Simulation summary

tetragonal calcium titanate perovskite, -1% uniaxial strain along [110] by PBE -> calculated energy band gap 2.31 eV; vs experimental value: unstrained CaTiO3 (orthorhombic, Pnma): band gap 3.6 eV
TiNiAl2 in #225, at 4.5 GPa by LDA (VWN) -> calculated energy band gap 0.00 eV
2H-WSe2 in P63/mmc, +2.4% biaxial strain in the (0001) plane, other dimensions held by LDA -> calculated energy band gap 0.84 eV; vs experimental value: WSe2 (P63/mmc): band gap 1.2 eV (n-type)
CsCl-type MgDy by PBE -> calculated energy band gap 0.00 eV
YNi4Al in P-6m2 by LDA -> calculated energy band gap 0.00 eV
lithium chloride in #225, on the lattice of LiBr by GW (G0W0@PBE) -> calculated energy band gap 8.14 eV; vs experimental value: unstrained LiCl (NaCl structure, Fm-3m): band gap 9.5 eV (approximate value)
cadmium metaarsenate in #162, -0.75% biaxial strain in the (0001) plane by LDA -> calculated energy band gap 2.00 eV
CrBiMoSb3 in #6, +2.4% uniaxial strain along [100] by r2SCAN -> calculated energy band gap 0.00 eV
CuMnO2 in #2, -1.5% uniaxial strain along [001] by PBE -> calculated energy band gap 0.81 eV
MgHg4S5 in I-4m2 by PBEsol (remark: doubtful: the gap is so narrow that the bands may be crossed or inverted) -> calculated energy band gap 0.03 eV
MgPtZn in #74 by LDA -> calculated energy band gap 0.00 eV
Ti2TaVSi4 in #47, -1.5% uniaxial strain along [010] by PBEsol -> calculated energy band gap 0.00 eV
Mn2Pt2SnSb in #160 by PW91 -> calculated energy band gap 0.00 eV
ordered MgGe0.5Si0.5N2 in #82 by PBEsol -> calculated energy band gap 3.40 eV
half-Heusler TaFeSb in F-43m, +1.5% uniaxial strain along [110] by GW (G0W0@PBE) -> calculated energy band gap 0.55 eV; vs experimental value: unstrained TaFeSb (F-43m): band gap 0.53 eV (room-temperature FTIR reflectance)
Lu2CdS4 in #227, -1.6% biaxial strain in the (001) plane by HSE06@PBE -> calculated energy band gap 2.13 eV; vs experimental value: unstrained Lu2CdS4 (Fd-3m): band gap 2.5 eV (powder, 300 K, optical)
cementite-type nickel carbide, +1.2% uniaxial strain along [001] by PBEsol -> calculated energy band gap 0.00 eV
Sc2V2NiAg in #123 by PBEsol -> calculated energy band gap 0.00 eV
calcite lutetium borate in #167, +2% biaxial strain in the (0001) plane, other dimensions held by r2SCAN -> calculated energy band gap 5.58 eV
gallium phosphide in #194 by HSE06@PBE -> calculated energy band gap 1.23 eV; vs experimental value: GaP (F-43m): band gap 2.24 eV (p-type)
ordered Mg0.4Cd0.6Se0.2Te0.8 in #8, +1.5% uniaxial strain along [010] by PBE0@PBE -> calculated energy band gap 2.53 eV
GaBP2 in #115, at 20 GPa by HSE06 (remark: doubtful: the step to a band edge, which was taken from another method's bands, may not hold here) -> calculated energy band gap 0.52 eV
AlNbAs2Cl2 in #10 by LDA -> calculated energy band gap 0.00 eV
TaV2W3 in Cmmm by PBE -> calculated energy band gap 0.00 eV